| Crystal | Symmetry | Case | Theory | Remark | Result | experimental value |
|---|---|---|---|---|---|---|
| HfTiNS | P-3m1, no. 164 | - | hybrid DFT (HSE06) | doubtful: it includes the strain energy of another functional's geometry | heat of formation -1.6 eV/atom | - |
| Ag3PS4 | Pmn21 | +0.5% biaxial strain in the (001) plane | hybrid DFT (HSE06) | without LO-TO splitting | highest phonon wavenumber at q = 0 (without LO–TO splitting) 548 cm⁻¹ | - |
| TiRhIr2Al8 | P4/mmm, no. 123 | - | hybrid DFT (HSE06) | - | electronic DOS in a window of about ±0.4 eV centered on the Fermi energy 0.322 states/eV per atom | - |
| cubic perovskite strontium metasilicate | - | -1.5% strain applied along the [110] axis | TM | - | average volume per atom 10 Å3/atom | unstrained SrSiO3 (C2/c): volume = 14.87 Å³/atom (293 K, diffraction) |
| KHg2InSe4 | I222, no. 23 | strained +4.5% in shear between [100] and [010] | DFT (r2SCAN) | - | calculated energy band gap 1.7 eV | - |
| Cu2ZnSiSeSTe2 | Cm, no. 8 | - | DFT-LDA | doubtful: it includes the strain energy of another functional's geometry | heat of formation -0.3 eV/atom | - |
| W2Ag2CuAl3 | P4mm, no. 99 | - | PET-MAD-S 1.6 (machine-learned potential) | - | bulk elastic modulus 163 GPa | - |
| SrNiGe3 | I4mm, no. 107 | - | hybrid DFT (HSE06) | - | electronic DOS in a window of about ±0.2 eV centered on the Fermi energy 0.267 states/eV per atom | - |
| Hf2ZrSnSe8 | P3m1 | - | rVV10 | - | frequency of the lowest Γ-point optical mode (negative values denote imaginary frequencies) 15.15 cm⁻¹ | - |
| Cs2Li4BiSb | Pmm2, no. 25 | - | hybrid DFT (HSE06) | - | frequency of the lowest Γ-point optical mode (negative values denote imaginary frequencies) 31.90 cm⁻¹ | - |
| SrPbS2 | P4/mmm | - | MS1 | - | average electron effective mass 0.18 m₀ | - |
| Li4AgAu3S4 | C2/m, no. 12 | - | DFT (PBEsol) | - | a 12.44 Å; b-axis length 6.697 Å; cell parameter along the c axis 6.046 Å; mass density 6.369 g/cc; mean nearest-neighbour distance 2.357 Å; lattice parameter β (conventional cell) 117.8 deg | - |